First-principles data

## TiRhCl6 (C2), sheet, 2 layers
LDA results
valence band maximum below the vacuum level: 5.5 eV

## low quartz (SiO2), (0001) slab, 5.5 Å thick film
PBE+D3 results
electron affinity χ: 4.7 eV
experiment: SiO2 (phase not stated): electron affinity 0.9 eV

## RuCoSi2 (P21), (001) surface, 9.1 Å film
PET-OMat-S (machine-learned potential) results
surface energy γ: 1.9 J/m^2

## Nb2CP MAX phase, V(Nb)[0] defect, pure-element reservoirs, 32-atom supercell
r2SCAN results
ΔEf: 3.6 eV

## 2H-WTe2, 2D sheet, 3 layers thick
rSCAN results
valence band maximum below the vacuum level: 4.8 eV

## tetragonal Ca2SnGe2 (P4/mbm, #127)
PBEsol results
density of states N(E) averaged over approximately EF ± 0.4 eV: 0.404 states/eV per atom

## B20 PtGa, Pt(Ga)[0] defect, supercell size: 32 atoms
r2SCAN results
remark: doubtful
density of states N(E) averaged over approximately EF ± 0.4 eV: 0.343 states/eV per atom

## tetragonal ScPO4(100) surface (I-4, #82), 8.6 Å thick film
PBE0 results
calculated band gap: 5.0 eV
experiment: bulk ScPO4 (I41/amd): optical gap 7.0 eV (single crystal, excitonic)

## orthorhombic ordered Zr0.5Ti0.5Si2 (Amm2, #38), Sc(Zr) defect, Sc doping level: 20%
r2SCAN results
density of states N(E) averaged over approximately EF ± 0.4 eV: 0.244 states/eV per atom

## rhombohedral Zn2AsBr(11-20) surface (R3m, #160), 8.1 Å thick film
PBE+D3 results
electron affinity χ: 3.9 eV

## hexagonal TaP(11-20) surface (P-6m2, #187), 13.1 Å thick film
SCAN results
density of states N(E) averaged over approximately EF ± 0.2 eV: 0.347 states/eV per atom

## Bi2Te3-type In2Te3 (R-3m, #166), 2D sheet, 1-layer
PBE results
workfunction: 5.3 eV